Computed values

AlW4S8 [F-43m]; hybrid DFT (HSE06); calculated smallest valence-to-conduction band separation at the same k-point: 0.67 eV
NaTlP2O6 [C2/c]; hybrid DFT (HSE06); calculated smallest valence-to-conduction band separation at the same k-point: 5.76 eV; calculated electronic band gap Eg with SOC included: 5.19 eV; calculated minimum vertical band gap in the presence of SOC: 5.47 eV
tetragonal CrNbO4 [I-4m2]; hybrid DFT (HSE06); calculated smallest valence-to-conduction band separation at the same k-point: 2.22 eV; vs experiment: CrNbO4 (alloy, P42/mnm): band gap 2.39 eV (UV-vis diffuse reflectance)
K2ScCrSe4 [P2/m]; hybrid DFT (HSE06); calculated smallest valence-to-conduction band separation at the same k-point: 1.90 eV
triclinic La5NiRe3O16 [P-1]; r2SCAN+U; calculated smallest valence-to-conduction band separation at the same k-point: 0.42 eV; calculated electronic band gap Eg with SOC included: 0.44 eV
Cs2Be2O3 [P21/c]; DFT (r2SCAN); calculated smallest valence-to-conduction band separation at the same k-point: 3.98 eV
FeAsO4 [I-4]; hybrid DFT (HSE06); calculated smallest valence-to-conduction band separation at the same k-point: 4.62 eV
orthorhombic Li2MnS2 [Ibam]; hybrid DFT (HSE06); calculated smallest valence-to-conduction band separation at the same k-point: 3.92 eV
BaHg(SeO4)2 [R-3]; hybrid DFT (HSE06); calculated smallest valence-to-conduction band separation at the same k-point: 4.38 eV; calculated electronic band gap Eg with SOC included: 3.92 eV; calculated minimum vertical band gap in the presence of SOC: 4.32 eV
monoclinic SrGeAs2 [C2/c]; hybrid DFT (HSE06); calculated smallest valence-to-conduction band separation at the same k-point: 1.13 eV; calculated electronic band gap Eg with SOC included: 1.05 eV
rhombohedral HfV2MoO6 [R3]; hybrid DFT (HSE06); calculated smallest valence-to-conduction band separation at the same k-point: 2.07 eV
Ba2CrWO6 [I4/mmm]; r2SCAN+U; calculated smallest valence-to-conduction band separation at the same k-point: 1.18 eV; calculated electronic band gap Eg with SOC included: 0.74 eV
monoclinic Cs3NdDy2Te6 [C2/m]; hybrid DFT (HSE06) (remark: 4f levels left out); calculated smallest valence-to-conduction band separation at the same k-point: 2.49 eV; calculated electronic band gap Eg with SOC included: 1.58 eV; calculated minimum vertical band gap in the presence of SOC: 2.36 eV
rhombohedral C20H24 [R-3]; hybrid DFT (HSE06); calculated smallest valence-to-conduction band separation at the same k-point: 5.40 eV; calculated electronic band gap Eg with SOC included: 5.38 eV
Li2CuPdF6 [P1]; hybrid DFT (HSE06); calculated smallest valence-to-conduction band separation at the same k-point: 3.98 eV
monoclinic Sr2GaIrO6 [P21/c]; hybrid DFT (HSE06); calculated smallest valence-to-conduction band separation at the same k-point: 1.49 eV
trigonal NaLiNbCl6 [P-31c]; hybrid DFT (HSE06); calculated smallest valence-to-conduction band separation at the same k-point: 1.49 eV
monoclinic Ca2PaNpO8 [P2/m]; hybrid DFT (HSE06); calculated smallest valence-to-conduction band separation at the same k-point: 2.36 eV; calculated electronic band gap Eg with SOC included: 2.14 eV; calculated minimum vertical band gap in the presence of SOC: 2.15 eV
triclinic AgMo3O4(PO4)3 [P-1]; hybrid DFT (HSE06); calculated smallest valence-to-conduction band separation at the same k-point: 2.19 eV
C13H14CuN4O2S [P-1]; hybrid DFT (HSE06); calculated smallest valence-to-conduction band separation at the same k-point: 2.17 eV
monoclinic Cu2UO2(AsO4)2 [C2/m]; r2SCAN+U; calculated smallest valence-to-conduction band separation at the same k-point: 2.19 eV; calculated electronic band gap Eg with SOC included: 2.01 eV
triclinic C7H7NO3 [P-1]; r2SCAN+rVV10; calculated smallest valence-to-conduction band separation at the same k-point: 2.75 eV
monoclinic LiNbSiO5 [C2/c]; hybrid DFT (HSE06); calculated smallest valence-to-conduction band separation at the same k-point: 4.56 eV; calculated electronic band gap Eg with SOC included: 4.56 eV
tetragonal Bi14MoO24 [I4/m]; hybrid DFT (HSE06); calculated smallest valence-to-conduction band separation at the same k-point: 0.67 eV; calculated electronic band gap Eg with SOC included: 0.64 eV; calculated minimum vertical band gap in the presence of SOC: 0.69 eV
triclinic C12H20Cl8N2Ni3O2 [P-1]; r2SCAN+rVV10; calculated smallest valence-to-conduction band separation at the same k-point: 2.45 eV
orthorhombic Nd2GeB2O8 [Pbcn]; hybrid DFT (HSE06) (remark: 4f levels left out); calculated smallest valence-to-conduction band separation at the same k-point: 6.56 eV
triclinic Mn3F10 [P-1]; hybrid DFT (HSE06); calculated smallest valence-to-conduction band separation at the same k-point: 1.74 eV
Y2PoSe2 [Immm]; r2SCAN+rVV10; calculated smallest valence-to-conduction band separation at the same k-point: 1.98 eV; calculated electronic band gap Eg with SOC included: 1.22 eV
CaMn2O4 [Pnma]; hybrid DFT (HSE06); calculated smallest valence-to-conduction band separation at the same k-point: 1.64 eV
triclinic C19H14FN3O3 [P-1]; hybrid DFT (HSE06); calculated smallest valence-to-conduction band separation at the same k-point: 3.52 eV; calculated electronic band gap Eg with SOC included: 3.49 eV
orthorhombic CuAsTe2 [Pnma]; hybrid DFT (HSE06); calculated smallest valence-to-conduction band separation at the same k-point: 0.84 eV; calculated electronic band gap Eg with SOC included: 0.55 eV; calculated minimum vertical band gap in the presence of SOC: 0.70 eV
orthorhombic Sr3Hf2O7 [Ccce]; hybrid DFT (HSE06); calculated smallest valence-to-conduction band separation at the same k-point: 5.73 eV; calculated electronic band gap Eg with SOC included: 5.69 eV; calculated minimum vertical band gap in the presence of SOC: 5.69 eV